At the DFT-HSE06 level, CsTe (Pbam) shows a calculated band-gap energy of 1.9 eV.
According to HISS+SOC, Sc₃PTe (P2₁/m) has a calculated band-gap energy of 0.0 eV.
At the HSE06+D3(BJ) level, a 2D sheet of CoO₂ (R3̄m) (1 layer thick) (remark: doubtful) shows a calculated band-gap energy of 2.7 eV.
At the DFT-PBEsol level, ZrRuAl (P6̄2m) shows a calculated band-gap energy of 0.0 eV.
At the DFT-HSE06 level, Sc₅PSe₄ (100) (I4/m) (slab thickness = 12.8 Å) shows a calculated band-gap energy of 0.0 eV.
At the vdW-DF3-opt2 level, Sc₄GeO₈ (100) (C2/m) (slab thickness = 5.0 Å) shows a calculated band-gap energy of 2.7 eV.
At the HISS level, a 2D sheet of ordered Hf₀.₅Zr₀.₅SSe (Pm) (1 layer thick) shows a calculated band-gap energy of 1.8 eV.
According to r2SCAN+rVV10, AlB2-type HfB₂ (112̄0) (slab thickness = 10.9 Å) has a calculated band-gap energy of 0.0 eV. In experiments on bulk HfB2 (P6/mmm), the band gap is 0 eV (a metal, no gap).
According to vdW-DF3-opt2, Li₄OCl₂ (I4/mmm) has a calculated band-gap energy of 5.1 eV.
According to optB88-vdW, BaLaNO (100) (Pca2₁) (slab thickness = 11.1 Å) has a calculated band-gap energy of 1.0 eV.
According to DFT-HSE06, YSc2Sb3 (I4/mmm) has a calculated band-gap energy of 0.0 eV.
According to DFT-PBEsol, FrRbMnF6 (F-43m) has a calculated band-gap energy of 2.5 eV.
According to TM, Ir₂Rh₃ (010) (P2₁/m) (slab thickness = 5.7 Å) has a calculated band-gap energy of 0.0 eV.
At the DFT-HSE06 level, a thin film exposing the (0001) face of Mg₃YSc₃ (approximately 13 Å thick, indexed in the ordered unit cell, with Cd on the outermost Mg sites) shows a calculated band-gap energy of 0.0 eV.
At the PBEsol+D3(BJ) level, ordered Ba₀.₅Sr₀.₅Te (112̄0) (R3m) (slab thickness = 9.4 Å) shows a calculated band-gap energy of 2.1 eV.
At the DFT-HSE06 level, CaSnN₂ (R3̄m) shows a calculated band-gap energy of 2.7 eV. When it is measured, the band gap is 2.3 eV (UV-vis diffuse reflectance).